First-principles data

Experiment gives LiZnP (F-43m) a volume of 16.08 Å³/atom (diffraction).
Task: estimate the PET-OMat-S+D3(BJ) (machine-learned potential) result for cubic LiZnP (F-43m).
Answer: volume 15 Å³/atom

Experimentally, AuIn2 (Fm-3m) has a volume of 22.91 Å³/atom (diffraction).
Task: estimate the PET-OMat-S (machine-learned potential) result for AuIn2 (Fm-3m).
Answer: volume 24 Å³/atom

Q: What does PBEsol give for rhombohedral TaSiGe2 (R-3m)?
A: The volume is 17 Å³/atom.

Task: estimate the r2SCAN result for hexagonal ZrTaN2 (P-6m2).
Answer: volume 11 Å³/atom

Experimentally, HfO2 (P21/c) has a volume of 11.53 Å³/atom (diffraction).
Q: What does LDA give for anatase HfO2 (I4_1/amd)?
A: The volume is 13 Å³/atom.

Q: What does r2SCAN give for tetragonal AgAl4 (I4/m)?
A: The volume is 16 Å³/atom.

Q: What does optB88-vdW give for tetragonal TaNbC2 (P4/mmm)?
A: The volume is 11 Å³/atom.

Task: estimate the PET-MAD-S 1.6 (machine-learned potential) result for PtCu3 (Pmmm).
Answer: volume 13 Å³/atom

In the lab, InN (P63mc) at ambient pressure shows a volume of 15.39 Å³/atom (diffraction).
Task: estimate the PBEsol result for w-InN (P = 20 GPa).
Answer: volume 14 Å³/atom

In the lab, MgIn2S4 (Fd-3m) shows a volume of 21.80 Å³/atom (diffraction).
Q: What does MS2 give for spinel MgIn2S4?
A: The volume is 22 Å³/atom.

Experimentally, K (Im-3m) has a volume of 75.62 Å³/atom (diffraction).
Task: estimate the PBEsol result for hcp K (P6_3/mmc) (remark: doubtful).
Answer: volume 71 Å³/atom

In experiments on Sc3In (P63/mmc), the volume is 23.13 Å³/atom (diffraction).
Task: estimate the PBE result for Cu3Au-type Sc3In.
Answer: volume 23 Å³/atom

Task: estimate the PBEsol result for zinc-blende GaSb (F-43m) (+2% biaxial strain in the (110) plane).
Answer: volume 29 Å³/atom

Task: estimate the PET-OMAD-S (machine-learned potential) result for FeSi-type RuSi (P2_13).
Answer: volume 13 Å³/atom

Q: What does PBE+D3 give for zinc-blende AlP (+0.5% biaxial strain parallel to (001))?
A: The volume is 21 Å³/atom.

Task: estimate the PBEsol result for Ni3Sn-type Mg3Cd.
Answer: volume 21 Å³/atom

Task: estimate the PBE result for rhombohedral BAlN2 (R-3m).
Answer: volume 7 Å³/atom

Task: estimate the LAK result for tetragonal GaBAs2 (P-4m2).
Answer: volume 19 Å³/atom

Task: estimate the SevenNet-0 (machine-learned potential) result for AuInSb (P4/nmm).
Answer: volume 26 Å³/atom

Q: What does PBEsol give for D022 TiAl3 (-2% uniaxial strain parallel to [110])?
A: The volume is 15 Å³/atom.

Measurements on LaCo2Si2 (I4/mmm) find a volume of 16.27 Å³/atom (diffraction).
Task: estimate the LDA result for ThCr2Si2-type LaCo2Si2 (I4/mmm).
Answer: volume 15 Å³/atom

Q: What does PET-OMAD-S (machine-learned potential) give for tetragonal Sr2CaNBi (P4/mmm)?
A: The volume is 26 Å³/atom.

Task: estimate the r2SCAN result for trigonal MgGeN2 (P3m1) (+3% biaxial strain parallel to (0001)).
Answer: volume 13 Å³/atom

When HfNiSn (F-43m) is measured, the volume is 18.76 Å³/atom (diffraction).
Task: estimate the PW91 result for half-Heusler HfNiSn.
Answer: volume 19 Å³/atom